Simulation summary

| Compound | Space group | Case | Functional | Remark | Result | lab value |
|---|---|---|---|---|---|---|
| Heusler LiAg2Sn | Fm-3m | Hf substituting for Sn, 1 in 8 | PBE | doubtful: it includes the strain energy of another functional's geometry | substitutional energy 1.63 eV | - |
| InN (indium nitride) | - | (10-10)-oriented film, about 12 Å thick, with B for the outermost In | LDA | - | ionisation energy 5.77 eV | - |
| monoclinic ordered Si0.5Sn0.125Ge0.375 | #6 | - | PET-OMAD-S (machine-learned potential) | - | energy relative to the composition-weighted average of SiGe and SiSn in their Pm forms 14.11 meV per atom | - |
| trigonal AsBrCd2 | #156 | (11-20) surface plane, 8.9 Å film | PBE+D3(BJ) | - | ionisation energy 5.12 eV | - |
| TaSi4C5 | P3m1 | Ti substituting for Ta, 1 in 4 | PBEsol | - | D(E) averaged from about 0.4 eV below to about 0.4 eV above EF 0.190 states/eV per atom; spin polarization ratio near the Fermi energy 4.74 %; total spin moment per cell 1.02 μ_B; largest local spin magnetic moment μ_spin 0.201 μ_B | - |
| orthorhombic FeMg3O8Si2 | #26 | - | PBEsol | - | unit-cell parameter a 6.025 Å; unit-cell parameter b 4.759 Å; unit-cell parameter c 10.22 Å; crystal density 3.545 g/cm³; mean nearest-neighbour (NN) spacing 1.762 Å; average nearest-neighbor distance around Fe (CN = 6) 2.159 Å | - |
| monoclinic CuIn2 | #12 | - | LDA | doubtful: it includes the strain energy of another functional's geometry | formation energy 0.13 eV atom⁻¹ | - |
| Pb2SnO3 | P21/m | - | rev-vdW-DF2 | - | formation energy -1.32 eV atom⁻¹ | - |
| monoclinic Bi4SSeTe4 | #12 | atomically thin sheet, 2 layers | PBE+D3(BJ) | - | cleaving energy 0.43 J m⁻² | - |
| orthorhombic ordered PdGe0.5Si0.5 | #31 | (100) surface plane, 5.2 Å film | PBE | - | D(E) averaged from about 0.2 eV below to about 0.2 eV above EF 0.386 states/eV per atom | - |
| γ-silicon nitride | - | Si-site In (6-fold site), 1 in 12 | HSEsol | - | calculated largest spacing between adjacent energy levels near the Fermi level 2.633 eV; calculated HOMO-LUMO gap 0.000 eV | undoped Si3N4 (Fd-3m): band gap = 4.85 eV (powder, soft X-ray emission and absorption) |
| zinc-blende AlAs | F-43m | - | RPBE | - | calculated band gap 1.58 eV | band gap = 2.2 eV (298 K) |
| monoclinic Cl6LuY | #5 | atomically thin sheet, 3 layers | PBE+D3(BJ) | - | mean nearest-neighbour (NN) spacing 2.601 Å; vertical distance between the top and bottom atoms 14.91 Å; average layer-to-layer distance 5.976 Å | - |
| trigonal Ge2SeSnTe2 | #156 | (010) surface plane, 6.3 Å film | PET-MAD-S 1.6 (machine-learned potential) | - | surface energy 0.44 J m⁻² | - |
| tetragonal IrO2 (iridium oxide) | #136 | (001) surface plane, 4.7 Å film | PBEsol | - | surface energy 2.92 J m⁻² | - |
| trigonal PbSSeZn | #156 | - | MACE-MPA-0+D3(BJ) (machine-learned potential) | - | polycrystalline shear modulus in the Voigt-Reuss-Hill approximation 8.84 GPa; VRH Young's modulus 23.16 GPa; single-crystal elastic constant C11 50.23 GPa; single-crystal elastic constant C12 24.79 GPa; single-crystal elastic constant C13 1.82 GPa; single-crystal elastic constant C33 35.65 GPa | - |
| tetragonal AlLaSi | #109 | - | AM05 | - | calculated HOMO-LUMO gap 0.000 eV | - |
| Fe2CoNiB2 | Fmm2 | - | PBEsol | - | unit-cell parameter a 4.148 Å; unit-cell parameter b 6.930 Å; unit-cell parameter c 7.131 Å; crystal density 8.130 g/cm³; mean nearest-neighbour (NN) spacing 2.108 Å; shortest interatomic distance d_min 2.074 Å | - |
| Co2NiSi6 | I4/mmm | (100) surface, 5.6 Å film | PBEsol | doubtful: the cells may differ in a second way, such as a distortion that only some of them made, so their differences needn't come from the stated change | D(E) averaged from about 0.2 eV below to about 0.2 eV above EF 0.437 states/eV per atom | - |
| monoclinic SrWO4 (strontium tungstate) | #15 | W-site Mo, 1 in 4 | PBEsol | - | calculated largest spacing between adjacent energy levels near the Fermi level 3.946 eV; calculated HOMO-LUMO gap 3.946 eV | - |
| 2H-SiC | P63mc | (10-10) surface, 10.7 Å film, hydrogen-capped | PBEsol | - | surface formation energy with respect to the bulk and H2 molecules -0.002 J m⁻² | - |
| orthorhombic CSi3 | #42 | (100) surface plane, 10.2 Å film | PET-OMat-S (machine-learned potential) | - | surface energy 1.16 J m⁻² | - |
| rhombohedral BiGaMg4 | #166 | - | PET-MAD-S 1.6 (machine-learned potential) | - | compression modulus 43 GPa | - |
| L10 NiPd | - | (110) surface plane, 9.4 Å film | PBEsol | - | surface energy 2.10 J m⁻² | - |
| smithsonite (zinc carbonate) | - | - | PBE | - | static k value 10.8 | static permittivity = 9.5 (smithsonite) |
| InGaPSb | Cm | - | PBEsol | - | cell volume per atom 26.9 A^3/atom | - |
| GeS2Se2Si | - | Ge-site Sb in a sheet, 25% Sb | PBE+D3 | - | D(E) averaged from about 0.4 eV below to about 0.4 eV above EF 0.138 states/eV per atom | - |
| MnFeNi6 | P4/mmm | Li substituting for Ni (next to 4 Mn and 8 Ni), under -2% of biaxial strain in the (001) plane, 16.7% Li | r2SCAN | - | D(E) averaged from about 0.4 eV below to about 0.4 eV above EF 0.515 states/eV per atom; spin polarization ratio near the Fermi energy -44.04 %; total spin moment per cell 9.811 μ_B; largest local spin magnetic moment μ_spin 3.688 μ_B | - |
| trigonal S4Se4Sn3Ti | #156 | neutral Se vacancy defect (site 3 of 4), 36-atom cell, from the pure elements | r2SCAN+rVV10 | doubtful: it includes the strain energy of another functional's geometry | E_f 1.56 eV | - |
| monoclinic BiSb3Te6 | #8 | neutral Sb vacancy defect (site 2 of 3), 30-atom cell, from the pure elements | PBE+D3(BJ) | - | E_f 1.74 eV | - |
| rock-salt NbC | Fm-3m | - | PBE | - | cell volume per atom 11.3 A^3/atom | volume = 11.16 Å³/atom (diffraction) |
| tetragonal LuNbO4 (lutetium niobate) | #141 | (110) surface plane, 10.1 Å film | PBEsol | - | surface energy 0.81 J m⁻² | - |